Calculated properties

Q: What does r²SCAN give for TiNbN2 [P-6m2] (uniaxially strained by +2% along [0001])?
A: The density of states within about 0.2 eV of the Fermi level is 0.435 states/eV per atom and the mean Fermi velocity is 3.657 10⁵ m/s.

Q: What does PBEsol give for CuAgCl2 [P-4m2] (remark: without LO-TO splitting)?
A: The highest zone-center phonon is 240 cm-1.

Task: estimate the PET-OMat-S (machine-learned potential) result for CuNi [P4/nmm].
Answer: volume 11 Å³/atom

Q: What does PBE give for Rh2O3(II)-type In2O3?
A: The calculated smallest direct gap is 0.997 eV.
In the lab, In2O3 (Ia-3) shows a band gap of 2.93 eV (single crystal, photoelectron spectroscopy).

Q: What does r2SCAN+rVV10 give for TaSn2S6 [P-3m1]?
A: The density of states within about 0.2 eV of the Fermi level is 0.222 states/eV per atom.

Q: What does PET-OMAD-S (machine-learned potential) give for Al3AsSb2 [I-4m2]?
A: The shear modulus (Hill average) is 29.95 GPa, the Young's modulus (Hill average) is 75.92 GPa, the elastic constant C11 is 99.90 GPa, the elastic constant C12 is 22.76 GPa, the elastic constant C13 is 40.89 GPa and the elastic constant C33 is 80.44 GPa.

Task: estimate the GW (G0W0@PBE) result for rock-salt NaF.
Answer: calculated smallest direct gap 10.34 eV
In experiments on it, the band gap is 11.5 eV (approximate value).

Task: estimate the r²SCAN result for CuSbS2 [R3m].
Answer: density of states within about 0.2 eV of the Fermi level 0.547 states/eV per atom and mean Fermi velocity 4.632 10⁵ m/s

Q: What does r²SCAN give for Pt3Pd5Si8 [Cm] (remark: doubtful: it includes the strain energy of another functional's geometry)?
A: The formation energy is -0.6 eV/atom.

Task: estimate the r2SCAN+rVV10 result for PbZnSeTe [P3m1].
Answer: volume 33 Å³/atom

Task: estimate the PBEsol result for Sr2HfTiO6 [Amm2].
Answer: electron effective mass 2.22 m_e

Q: What does SevenNet-0 (machine-learned potential) give for AgScGe2O6 [R-3] (remark: without LO-TO splitting)?
A: The highest zone-center phonon is 567 cm-1.

Q: What does PBEsol give for Mg2GaVP4 [I-4]?
A: The volume is 22 Å³/atom.

Task: estimate the PET-OMAD-S (machine-learned potential) result for hexagonal CsMgCl3 [P63/mmc] (-1.5% biaxial strain in the (0001) plane).
Answer: lowest optical phonon at the zone centre (negative if imaginary) 32.51 cm⁻¹

Task: estimate the PBEsol+D3(BJ) result for low kalsilite (KAlSiO4) (biaxially strained by -2% in the (11-20) plane).
Answer: calculated band gap 4.6 eV

Q: What does WC give for rock-salt SnSb [Fm-3m]?
A: The density of states within about 0.2 eV of the Fermi level is 0.434 states/eV per atom and the mean Fermi velocity is 13.73 10⁵ m/s.

Q: What does MACE-MPA-0 (machine-learned potential) give for BeZnS2 [P3m1] (biaxially strained by +3% in the (0001) plane)?
A: The energy relative to the unstrained cell is 15.12 meV/atom and the mean in-plane stress, positive in tension is 4.482 GPa.

Task: estimate the PBE result for Ga3AlO6 [Cm] (at 7.5 GPa).
Answer: longest distance from Ga to its first shell of neighbours 2.061 Å and change in volume -4.166 %

Q: What does PBEsol give for LaIn3 [Pm-3m] (remark: doubtful: the k-mesh, or the interpolation on it, may be too coarse)?
A: The density of states within about 0.2 eV of the Fermi level is 0.526 states/eV per atom and the mean Fermi velocity is 5.936 10⁵ m/s.

Q: What does PBE give for ordered Mg0.25Zn0.75O [Pmm2] (remark: doubtful)?
A: The hole mass (harmonic mean over directions) is 0.604 m_e.

Task: estimate the r2SCAN+D3(BJ) result for YSc2InN4 [I4/mmm] (remark: doubtful).
Answer: static dielectric constant 87

Task: estimate the SevenNet-l3i5+D3(BJ) (machine-learned potential) result for NaBaCeSbO6 [F-43m] (uniaxially strained by -1.5% along [111]).
Answer: energy relative to the unstrained cell 1.021 meV/atom and uniaxial stress, positive in tension -1.748 GPa

Q: What does BLYP give for calcite-type ScBO3 [R-3c]?
A: The hole mass (harmonic mean over directions) is 1.721 m_e.

Task: estimate the PBE result for Sn3Si4C5Ge2 [Cm] (remark: doubtful: it includes the strain energy of another functional's geometry).
Answer: formation energy 0.4 eV/atom